Simulation summary

Compound & Space group & experimental value & Theory & Volume [Å³/atom] \\
\hline
Sr2NiH5 & Pmn21 & - & r2SCAN & 12.9 \\
Rb2LiAgTe2 & P-4m2 & - & PBE & 33.4 \\
K3Zr2Cl9 & P63/m, #176 & - & HSEsol & 28.6 \\
Hg2CdTe3 & R3m, #160 & - & r2SCAN+rVV10 & 34.7 \\
Pb3Zn3WO6(PO4)2 & P321, #150 & volume = 13.79 Å³/atom (293 K, diffraction) & HSE06 & 14.0 \\
brucite-type Fe(OH)2 & - & Fe(OH)2 (Cmcm): volume = 7.45 Å³/atom (diffraction) & PBE & 8.6 \\
MgNi2Sn & Fm-3m & volume = 14.17 Å³/atom (diffraction) & r2SCAN & 14.3 \\
Be6Fe2O9 & Cm, #8 & - & r2SCAN+U & 8.4 \\